DFT results

Within PBE-D3(BJ), SiO2 (ATO, 355 K, 0.8 bar) is found to have an E_rel (referenced to the quartz form) of 8.5 kJ/mol per T. LaCuTe2 (space group P2_1/c, No. 14) was studied in r²SCAN, where its net magnetization equals 0.00 μ_B/atom. BaGaGeH (space group P3m1) was studied in r²SCAN+rVV10, where its density equals 5.57 g cm⁻³, its energy relative to the most stable decomposition products equals -38 meV atom⁻¹ and its atomization energy per atom equals 3.55 eV per atom. The (1 1 2) facet of EuNiIn2 (space group Cmcm, No. 63) was studied in r²SCAN, where its r²SCAN barrier height ΔE‡ for dissociating adsorbed NH3 equals 0.92 eV, its DFT-r2SCAN reaction barrier for NH3 dissociation starting from the free molecule and clean surface equals 0.03 eV, its r2SCAN dissociative adsorption energy of NH3 (adjacent fragments) equals -0.98 eV, its ETS(NH3 dissociation, r²SCAN) equals 0.03 eV and its r2SCAN E_ads(NH3, molecular) equals -0.88 eV. Within VASP (PBEsol with hybrid band edges), silicon containing 10^16.1 In atoms/cm³ and 10^20 Sn atoms/cm³ as grown in a 10^0 bar hydrogen ambient at 750 °C (remark: in holes, at the solubility limit) is found to have a log10 of the doping limit in cm⁻³ of 15.24. Within HSE, AcSBr (space group Pca21) is found to have a computed VBM–CBM gap of 4.11 eV. Within vdW-DF-cx, Tl2SrF4 (space group I4/mmm, No. 139) is found to have a net magnetization of 0.00 μ_B/atom. Within r²SCAN+D4, NbO2Cl (space group P2_1/m, No. 11) is found to have a computed VBM–CBM gap of 2.62 eV. Within optB86b-vdW, CsRbLi2O2 (space group C2/m, No. 12) is found to have a density of 4.11 g cm⁻³ and an energy relative to the most stable decomposition products of 20 meV atom⁻¹. Within r²SCAN+rVV10, the (01-12) facet of Na2Pd3Ge (space group R-3m, No. 166) is found to have a surface energy per unit area of 1.21 J m-2. Within our DFT code (PBEsol), Si host + 1 B + 2 Zn − 1 Si (q = +1, config. 080445) is found to have an energy relative to the initial configuration of -0.32 eV. MoTeO6 (space group R-3, No. 148) (compare: mixture) was studied in BEEF-vdW, where its E_f (BEEF-vdW) equals -1.268 eV per atom, its standard deviation σ_BEEF of the formation energy E_f equals 0.194 eV per atom, its ensemble spread of the energy of decomposition into competing phases equals 25 meV atom⁻¹ and its fraction of the ensemble in which it is lower in energy than the mixture of competing phases equals 0.0 %. Within r²SCAN, BaBr2·2H2O (space group P4/nmm, No. 129) is found to have an electronic contribution to the dielectric constant from r2SCAN of 2.82. Within r²SCAN, TiPt2Al7 (space group I4/mmm) is found to have a density of 6.29 g cm⁻³, an energy relative to the most stable decomposition products of 2 meV atom⁻¹, an atomization energy per atom of 4.87 eV per atom and a Fermi-level density of states of 0.32 per eV per atom. Na3MoO4Br (space group P4/nmm) (element: Na, temperature: 600, vacancies: 2) was studied in PET-MAD corrected by r²SCAN+U, by classical dynamics (remark: the mean slope of a curved Arrhenius plot), where its Arrhenius barrier E_act for Na diffusion at a vacancy fraction of 2% on Na sites, by MD with a DFT-corrected force field equals 0.38 eV. In experiments on SnO2 (P42/mnm), the band gap is 3.5 eV (n-type electrode) and the band gap is 3.6 eV (300 K, optical). rutile SnO2 (space group P42/mnm) was studied in HSE, where its computed minimum direct band gap equals 2.84 eV and its computed band gap with SOC equals 2.85 eV.